Computed values

| crystal | symmetry | case | experiment | method | remark | result |
|---|---|---|---|---|---|---|
| BiScO$_{3}$ | R3c, rhombohedral | - | - | r2SCAN | - | lattice thermal conductivity in its best direction at 300 K by the Boltzmann equation in r2SCAN 3.50 W/(m K) |
| gamma-ZrH | - | - | - | r2SCAN | - | magnetic moment 0.00 μB per atom |
| SrBiFeTiO$_{6}$ | R3, rhombohedral | - | - | Boltzmann equation in r2SCAN+U | without scattering by spins | ratio of the lattice thermal conductivity in r2SCAN+U at 300 K in the best direction to that in the worst 1.04; lattice thermal conductivity in r2SCAN+U at 300 K in the worst direction 2.72 W/(m K); mean lattice thermal conductivity at 300 K by the Boltzmann equation in r2SCAN+U 2.79 W/(m K) |
| Sc$_{2}$SiS | Cmcm, orthorhombic | - | - | r2SCAN+rVV10 | - | density 3.51 g/cm³; energy above competing phases -2 meV/atom; cohesive energy 5.61 eV/atom; states at Fermi level 0.44 per eV per atom |
| Ta8Co | I4/mmm | - | - | r2SCAN+rVV10 | the magnetic order is undecided | largest atomic moment 1.39 μB; magnetisation 0.03 T; size of the spin polarisation at Fermi level 8 %; lead of parallel spins over the best other order 4 meV per magnetic atom |
| CaAg$_{2}$Ga | Pnma, orthorhombic | - | - | G0W0@r2SCAN | - | lifetime of electrons at 2 eV by G0W0 7.1 fs; inelastic mean free path of electrons at 2 eV by G0W0 2.5 nm; inelastic mean free path of electrons at 5 eV by G0W0 0.5 nm; lifetime of holes at 2 eV by G0W0 5.1 fs; inelastic mean free path of holes at 2 eV by G0W0 3.1 nm |
| Li$_{12}$Mg$_{6}$Al | R$\bar{3}$, rhombohedral | - | - | r2SCAN+rVV10 | - | volume 20.8 Å³ per atom |
| PdIrO4 | P2/m | - | - | r2SCAN | - | bulk modulus 199 GPa |
| Cu2CdSnSe2S2 | C2 | - | - | r2SCAN | - | lattice thermal conductivity in its best direction at 300 K by the Boltzmann equation in r2SCAN 4.58 W/(m K) |
| BeFe$_{2}$O$_{4}$ | Pnma, orthorhombic | - | - | r2SCAN+U | - | largest atomic moment 3.98 μB; magnetisation 0.00 T; lead of parallel spins over the best other order -139 meV per magnetic atom |
| Li$_{3}$As | P6$_{3}$/mmc, hexagonal | - | - | AMSET without the carriers' screening of phonons (r2SCAN's bands fitted to HSE06's, with spin-orbit coupling) | - | mobility of electrons at 600 K by AMSET 58 cm²/(V s); peak power factor with electrons at 600 K by AMSET 8.9 μW/(cm K²); Seebeck coefficient with 10¹⁹ electrons per cm³ at 600 K by AMSET -275 μV/K; peak figure of merit with electrons at 600 K for an assumed lattice 0.38; mobility of electrons at 600 K by AMSET along the second-best axis 50 cm²/(V s); rate at which polar phonons scatter electrons in the pure crystal at 600 K 106.5 per ps |
| BiRhS | P213 | - | - | HSE06 | - | calculated least direct gap 1.32 eV |
| La$_{2}$ZnBi$_{4}$ | P$\bar{4}$m2, tetragonal | - | - | r2SCAN | - | volume 31.0 Å³ per atom |
| A15-type V$_{3}$Ge | - | wavelength: 633, thickness: 10 | - | PBEsol | - | redness a* less yellowness b* 0.3 |
| CaSc$_{2}$O$_{4}$ | Pnma, orthorhombic | - | - | an optimally tuned hybrid | - | calculated band gap 6.04 eV |
| GaAlSb$_{2}$ | P$\bar{4}$m2, tetragonal | - | - | r2SCAN | - | density-of-states mass of the electrons 0.23 mₑ; density-of-states mass of the holes 1.03 mₑ; electrons' least distance to the next band, among the states near their edge 0.89 eV; electron mass in the lightest direction 0.14 mₑ; electron mass in the heaviest direction 0.14 mₑ; distance from the electrons' edge to the other spin's 0.00 eV |
| Ho5SiSe5 | C2/m | (001) surface | - | r2SCAN | - | work function 4.06 eV |
| BeCdGe$_{2}$P$_{4}$ | I$\bar{4}$, tetragonal | - | - | AMSET without the carriers' screening of phonons (r2SCAN's bands fitted to HSE06's, with spin-orbit coupling) | - | mobility with 10¹⁹ electrons per cm³ at 600 K by AMSET 98 cm²/(V s) |
| NaMn$_{3}$(CO$_{3}$)$_{4}$ | C2, monoclinic | - | - | r2SCAN+U | - | formation energy -1.81 eV per atom |
| wurtzite MgSe | - | - | - | r2SCAN+rVV10 | - | lattice thermal conductivity in its best direction at 300 K by the Boltzmann equation in r2SCAN 25.99 W/(m K) |
| Y$_{3}$Pd$_{4}$ | R$\bar{3}$, rhombohedral | - | - | isotropic Eliashberg theory in PBEsol | - | superconducting temperature by isotropic Eliashberg theory 0.0 K |
| Mg$_{13}$Ir$_{3}$ | R$\bar{3}$c, rhombohedral | - | - | r2SCAN | - | density 4.77 g/cm³; energy above competing phases 20 meV/atom; cohesive energy 2.99 eV/atom; states at Fermi level 0.52 per eV per atom |
| In$_{2}$Sn(20$\bar{1}$) slab | C2/m, monoclinic | - | - | r2SCAN+rVV10 | - | work function 4.18 eV |
| pyrite-type MgTe$_{2}$(201) slab | Pa$\bar{3}$, cubic | - | - | r2SCAN | - | surface energy 0.42 J/m² |
| perovskite CaTiO$_{3}$ | Pnma, orthorhombic | - | shear modulus 105.5 GPa (polycrystal, pulse-echo ultrasonics) | r2SCAN | - | shear modulus 113 GPa; Young's modulus 283 GPa |
| Sn$_{4}$TeSe$_{3}$ | Pm, monoclinic | - | - | HSE06+D3 | - | calculated band gap 0.76 eV |
| thortveitite-type In$_{2}$Si$_{2}$O$_{7}$ | - | - | density 5112 kg/m³ | r2SCANh | - | calculated least direct gap 4.62 eV; calculated band gap with spin-orbit coupling 4.59 eV; density 5.05 g/cm³; energy above competing phases -26 meV/atom |
| BiAuO$_{2}$ | P2$_{1}$/m, monoclinic | - | - | HSE06 | - | formation energy -0.67 eV per atom |
| NbI2Br2 | Immm | - | - | HSE06+D3 | - | formation energy -0.76 eV per atom |
| VCrB$_{2}$ | Amm2, orthorhombic | - | - | r2SCAN | - | density 6.03 g/cm³; energy above competing phases 1 meV/atom; cohesive energy 5.80 eV/atom; states at Fermi level 0.55 per eV per atom |
| Ta12MoO33 | C2 | (10-1) surface | - | r2SCAN+rVV10 | - | surface energy 1.21 J/m² |
| L10 MnPd | - | - | - | r2SCAN | - | density 9.09 g/cm³; energy above competing phases -79 meV/atom; cohesive energy 4.21 eV/atom; states at Fermi level 0.12 per eV per atom |